compound, space group, system, theory, remark, result, measured
trigonal Ga2InP2As, "P3m1, trigonal", at 2 GPa, r²SCAN, -, change in volume -2.536 %, -
trigonal Ti2ZrN3, "P-3m1, trigonal", biaxially strained by -1.5% in the (10-10) plane, GGA-PBEsol, -, lattice constant c 7.378 Å; density 6.373 g/cm³; mean distance to the nearest neighbour 2.126 Å; shortest distance from N to its first shell of neighbours 2.106 Å; longest distance from N to its first shell of neighbours 2.233 Å; strain normal to the (10-10) plane 1.051 %, -
monoclinic ordered Sn0.125Si0.375Ge0.5, "Cm, monoclinic", -, CHGNet 0.3.0 (machine-learned potential), -, volume 23.8 Å³ per atom, -
cubic gallium phosphide (GaP), "F-43m, cubic", using the InP cell parameters, GFN1-xTB (tight binding), -, longitudinal speed of sound in a polycrystal 4.633 km/s; transverse speed of sound in a polycrystal 2.997 km/s; elastic Debye temperature 327.8 K, "unstrained GaP (zincblende, F-43m): Debye temperature 460 K (0 K)"
trigonal titanium dioxide (TiO2), "P3_221, trigonal", -, Buckingham (force field), -, volume 21.4 Å³ per atom, TiO2 (P42/mnm): volume 10.41 Å³/atom (diffraction)
triclinic TaYBr7Cl, "P1, triclinic", biaxially strained by +1.2% in the (100) plane, PBE+D3(BJ), -, volume 32.5 Å³ per atom, -
monoclinic ordered ZrSe1.5S0.5, "Cm, monoclinic", -, LDA, -, computed band gap 0.00 eV, -
tetragonal SnWO4, "P4/mmm, tetragonal", -, GGA-PBE, -, density 9.369 g/cm³; mean distance to the nearest neighbour 2.158 Å; lattice constant a 3.561 Å; lattice constant c 5.124 Å; mean distance from the W site to its 4 nearest neighbours 2.140 Å, -
trigonal Ni2PtMn3Sb3, "P3m1, trigonal", -, r²SCAN, -, net moment 1.36 μB per atom, -
tetragonal GeSc2Se2Te2, "I-4m2, tetragonal", -, WC, doubtful: the gap is so narrow that the bands may be inverted, hole mass (harmonic mean over directions) 0.239 m_e, -
orthorhombic ordered Sn0.5Si0.25Ge0.25Se2, "Pmmm, orthorhombic", -, GGA-PBEsol, -, volume 24.9 Å³ per atom, -
HgBe3S2Se2, Pmm2, +2% biaxial strain in the (010) plane, GGA-PBEsol, doubtful, hole mass (harmonic mean over directions) 0.643 m_e, -
rhombohedral ordered Cd0.875Zn0.125S0.5Te0.5, "R3m, rhombohedral", +3% uniaxial deformation along [0001], GGA-PBEsol, -, "energy relative to the unstrained cell 4.835 meV/atom; uniaxial stress, positive in tension 1.951 GPa", -
tetragonal ordered Hf0.4Ti0.6N, "I4/mmm, tetragonal", -, MACE-MPA-0 (machine-learned potential), -, energy of formation -1.78 eV per atom, -
Sn2Si3C4Ge, R3m, -, MACE-MPA-0 (machine-learned potential), -, shear modulus (Hill average) 55.82 GPa; Young's modulus (Hill average) 147.3 GPa; elastic constant C11 201.9 GPa; elastic constant C12 88.94 GPa; elastic constant C13 97.85 GPa; elastic constant C33 265.8 GPa, -
tetragonal CuLiO, "I4/mmm, tetragonal", -, GGA-PBE, -, computed smallest direct gap 1.754 eV, -
orthorhombic Co7PrO12, "Immm, orthorhombic", -, PBE+U, -, energy of formation -1.58 eV per atom, -
cubic sodium thioantimonate, -, +2% uniaxial deformation along [111], GGA-PBEsol, without LO-TO splitting, top optical phonon 372 cm⁻¹, -
tetragonal ordered Ba0.8Sr0.2O, "I4/mmm, tetragonal", -, WC, doubtful, mean electron mass 0.48 electron masses, -
monoclinic PdPTe, "Cm, monoclinic", "+2% strain along [100], no Poisson relaxation", LDA, -, computed band gap 0.00 eV, -
tetragonal BiNaSSe, "I4_1md, tetragonal", "-1.5% (110) biaxial strain, out-of-plane dimension fixed", TPSS, "doubtful: the k-points may have missed a band edge, or a crossing of bands", computed band gap 0.78 eV, -
ScGe2SbTe5, P3m1, -, GLLB-SC, "doubtful: the k-points may have missed a band edge, or a crossing of bands", mean electron mass 0.60 electron masses, -
monoclinic ordered MgSi0.5Ge0.5N2, "Pc, monoclinic", biaxially strained by +0.75% in the (010) plane, PBEsol+D3(BJ), -, computed band gap 3.36 eV, -
GaTe, -, "sheet, on the lattice of GaSe", PBE0@PBE, -, ionization potential 5.23 eV, -
orthorhombic Zr2TiPb3O9, "Cmmm, orthorhombic", at 6 GPa, LDA, -, volume 12.8 Å³ per atom, -
cubic RbCdCl3, Pm-3m, -, r2SCAN+rVV10, -, bulk modulus 38 GPa, -
tetragonal Hg2LiSi2, "P4/mbm, tetragonal", -, PW91, -, volume 20.0 Å³ per atom, -
rhombohedral Ti2Si2MoC5, "R3m, rhombohedral", -, GGA-PBE, -, volume 12.0 Å³ per atom, -
orthorhombic TiHfN, "Cmmm, orthorhombic", -1.2% uniaxial deformation along [010], GGA-PBEsol, -, longest distance from Ti to its first shell of neighbours 2.098 Å; mean transverse strain 0.275 %, -
orthorhombic ordered Hf0.5Zr0.5NbO4, "Pmm2, orthorhombic", -, PBE+D3(BJ), -, density 7.460 g/cm³; mean distance to the nearest neighbour 2.052 Å; lattice constant a 3.562 Å; lattice constant b 3.565 Å; lattice constant c 10.23 Å; mean distance from the Nb site to its 4 nearest neighbours 2.041 Å, -
tetragonal Ru3NbTa2, "P4/mmm, tetragonal", -, MACE-MPA-0 (machine-learned potential), -, energy of formation -0.29 eV per atom, -
tetragonal hafnium silicon selenide (HfSiSe), "P4/nmm, tetragonal", biaxially strained by -1% in the (001) plane, GGA-PBEsol, without LO-TO splitting, top optical phonon 341 cm⁻¹, -